Simulation summary

compound; symmetry; case; measured; method; remark; result
monoclinic Nb2CuSe6; C2/m; two-dimensional structure, 1L nanosheet; -; rVV10; -; E_vac − EF 5.22 eV
Mn3FeCo4; P4/mmm; neutral Mn-on-Fe antisite, 32-atom cell; -; r2SCAN+rVV10; -; "DOS within ~0.4 eV of EF 0.689 states/eV per atom; spin polarization around the Fermi energy 57.96 %; total magnetic moment per cell 67.42 μ_B; highest spin moment of any atom 3.149 μ_B"
tetragonal MgRbSb; P4/nmm; neutral vacant Sb site (Va_Sb), calculated in a cell of 48 atoms; -; DFT (r2SCAN); -; "computed largest energy gap near the Fermi level 1.030 eV; computed HOMO-LUMO gap 0.000 eV"
Cs2AgPbCl6; Fm-3m; -; -; hybrid DFT (HSE06); -; computed E_gap 0.00 eV
Rh5Pt3; P4/mmm; (110) surface, 9.6 Å film; -; DFT-PBEsol; -; E_surf 2.61 J/m²
PtPdSi4; R-3m; (11-20) surface, 4.1 Å film; -; DFT (r2SCAN); -; E_vac − EF 4.55 eV
cubic MoW2Ta(110); Fm-3m; slab thickness = 4.5 Å; -; AM05; -; E_vac − EF 4.26 eV
cubic NbRb2Cl6; Fm-3m; Ta at the Nb position (Ta_Nb), 1 of 4 replaced; -; DFT-PBEsol; -; substitution energy E_sub -0.09 eV
tetragonal Cu4NiPt5(110); P4/mmm; slab thickness = 7.7 Å; -; hybrid DFT (HSE06); -; total magnetic moment per atom 0.18 μ_B/atom
orthorhombic Co2Ge(100); Pnma; slab thickness = 7.4 Å; bulk Co2Ge (hexagonal, P63/mmc): band gap = 0 eV (metallic, no gap); hybrid DFT (HSE06); -; computed E_gap 0.00 eV
trigonal In3Pd2; P-3m1; -; -; hybrid DFT (HSE06); -; DOS within ~0.4 eV of EF 0.238 states/eV per atom
orthorhombic Ba5P4(001); Cmce; slab thickness = 4.2 Å; -; DFT (r2SCAN); -; VBM depth below vacuum 1.79 eV
MnSr2Ge2O7 melilite; -; -; ordered moment = 3.99 μB (for Mn, 2.5 K, neutron powder diffraction); SOGGA; -; highest spin moment of any atom 4.375 μ_B
Sn3Ge2Si2; P1; As substituting for Si (next to 3 Ge and 1 Si), 1 in 8; -; DFT (r2SCAN); -; "lattice parameter along the a axis 4.305 Å; lattice parameter b 9.415 Å; cell parameter along the c axis 10.33 Å; average bond length at the dopant site (4 nearest neighbors) 2.553 Å; lattice volume change on a per-atom basis 0.928 %"
orthorhombic AlNi5SeS; Cmcm; -; -; DFT (LDA); doubtful: it includes the strain energy of another functional's geometry; enthalpy of formation -0.50 eV/atom
tetragonal ordered W1.5Mo1.5Pt; P-4m2; neutral vacant Pt site (Va_Pt) (next to 4 Mo and 8 W), 32-atom host supercell, chemical potentials taken from the elemental phases; -; MS1; doubtful: it includes the strain energy of another functional's geometry; E_form 4.79 eV
Sc5Ga2Si; Fmmm; neutral Ga-on-Sc antisite (14-fold site), 32-atom cell; -; r2SCAN+SOC; -; DOS within ~0.4 eV of EF 0.890 states/eV per atom
InPS2Se2; C2; (100) surface, 5.9 Å film; -; hybrid DFT (HSE06); -; computed Eg^dir 2.091 eV
TiSn3S7Se; Pm; sheet, 1 layer; -; HSE06+D3; -; computed Eg^dir 1.585 eV
monoclinic Cu2Au8Mn; C2/m; -; -; DFT (r2SCAN); -; cell volume per atom 16.3 A^3/atom
trigonal RhCs2F6; P-3m1; -; -; hybrid DFT (HSE06); -; computed E_gap 2.31 eV
PtNi3; R-3m; -; -; DFT-PBEsol; -; computed E_gap 0.00 eV
rhombohedral GdKS2(11-20); R-3m; slab thickness = 4.0 Å; -; HISS; -; VBM depth below vacuum 6.05 eV
monoclinic Sn2GaIn6; C2/m; neutral vacant Sn site (Va_Sn), 27-atom host supercell, chemical potentials taken from the elemental phases; -; hybrid DFT (HSE06); doubtful: it includes the strain energy of another functional's geometry; E_form 0.30 eV
trigonal NbZr2Hf2S10; P3m1; I at the S position (I_S) (site 4 of 10), 1 of 30 replaced; -; PET-OMat-S (machine-learned potential); doubtful: it includes the strain energy of another functional's geometry; substitution energy E_sub 0.49 eV
tetragonal Au8Pd(110); I4/mmm; slab thickness = 18.2 Å; -; DFT-PBEsol; -; DOS within ~0.2 eV of EF 0.323 states/eV per atom
orthorhombic ordered In0.75Al0.25P0.5As0.5; Cmm2; -; -; mBJ; -; computed E_gap 1.50 eV
orthorhombic ordered Ga0.6Al0.4P(100); Imm2; slab thickness = 7.7 Å; -; EV93; -; E_vac − E_CBM 3.67 eV
CaPd2NiGa4; R-3m; -; -; HISS; -; computed E_gap 0.00 eV
monoclinic Sc5Y3N8; P2/m; neutral vacant N site (Va_N) (site 4 of 4), calculated in a cell of 32 atoms; -; DFT (r2SCAN); -; "mean radial displacement of the defect's first coordination shell (positive outward) 0.071 Å; largest atomic shift in the host crystal 0.119 Å"
monoclinic Cu2Ag3Co(100); C2/m; slab thickness = 12.3 Å; -; HSE12; doubtful; E_vac − EF 4.10 eV
tetragonal VNb2HfC4(100); I4/mmm; slab thickness = 8.9 Å; -; DFT (r2SCAN); -; E_surf 1.43 J/m²